{"formula": "SrAu2P", "sg": "I-4m2", "xc": "PBEsol", "bulk resistivity at room temperature [μΩ·cm]": 98.0}
{"formula": "Hf3Co6AlIn2", "sg": "#71", "xc": "MACE-MPA-0 (machine-learned potential)", "volume [Å3/atom]": 14.6}
{"formula": "Sc4Pd3AuAg4", "sg": "#44", "xc": "SevenNet-l3i5 (machine-learned potential)", "volume [Å3/atom]": 18.4}
{"formula": "SrSnP2O8", "sg": "#147", "xc": "HISS+SOC", "electron band mass [m₀]": 0.58}
{"formula": "ZnGa2SeSTe2", "sg": "#1", "case": "-3% equibiaxial strain in (100), other strain components zero", "xc": "LDA", "computed energy gap [eV]": 1.20}
{"formula": "Zr2Ir3Cd2", "sg": "R-3m", "case": "+2.4% uniaxial strain along [1-100], other dimensions held", "xc": "PBEsol", "D(E) averaged from about 0.2 eV below to about 0.2 eV above E_F [states/eV per atom]": 0.507, "strain energy [meV atom⁻¹]": 7.954, "σ (uniaxial, tension positive) [GPa]": 5.547}
{"formula": "barium tetrafluorostannate (BaSnF4)", "sg": "#38", "xc": "r2SCAN", "remark": "without LO-TO splitting", "highest Γ-point phonon frequency [cm⁻¹]": 351, "experimental value": "BaSnF4 (P4/nmm): highest zone-centre phonon = 467 cm⁻¹ (powder, Raman at ambient pressure)"}
{"formula": "Rb2BeO2", "sg": "I4/mmm", "xc": "LDA", "directionally averaged hole effective mass (harmonic mean) [m₀]": 1.871}